Simulation summary

At the SevenNet-0 (machine-learned potential) level, RbCoSe2 (I-4m2) (remark: without LO-TO splitting) shows a top zone-centre optical mode of 187 cm-1.

According to DFT-r2SCAN, WC-type molybdenum monophosphide (+3% shear strain between [0001] and [11-20]) (remark: without LO-TO splitting) has a top zone-centre optical mode of 431 cm-1. Measurements on unstrained MoP (P-6m2) find a highest zone-centre phonon of 409 cm⁻¹ (single crystal, Raman at room temperature).

At the DFT-PBEsol level, Na₂GaAlO₄ (I4̄) (remark: without LO-TO splitting) shows a top zone-centre optical mode of 748 cm-1.

According to vdW-DF2, BaSn₂N₂ (R3̄m) (remark: doubtful: it relaxed to a cell whose proportions differ from the given one's by over 8%; without LO-TO splitting) has a top zone-centre optical mode of 434 cm-1.

According to DFT-HSE06, LiMgPtSb (F-43m) (remark: without LO-TO splitting) has a top zone-centre optical mode of 323 cm-1.

At the DFT-HSE06 level, Be₂Zn₃Se₅ (R3m) (remark: without LO-TO splitting) shows a top zone-centre optical mode of 552 cm-1.

According to PET-OMat-S (machine-learned potential), Ni₂Co₃Pd (P6̄m2) (-1.5% biaxial strain in the (11-20) plane) (remark: without LO-TO splitting) has a top zone-centre optical mode of 300 cm-1.

At the PET-OMAD-S (machine-learned potential) level, BaPtInSn2 (Imm2) (remark: without LO-TO splitting) shows a top zone-centre optical mode of 174 cm-1.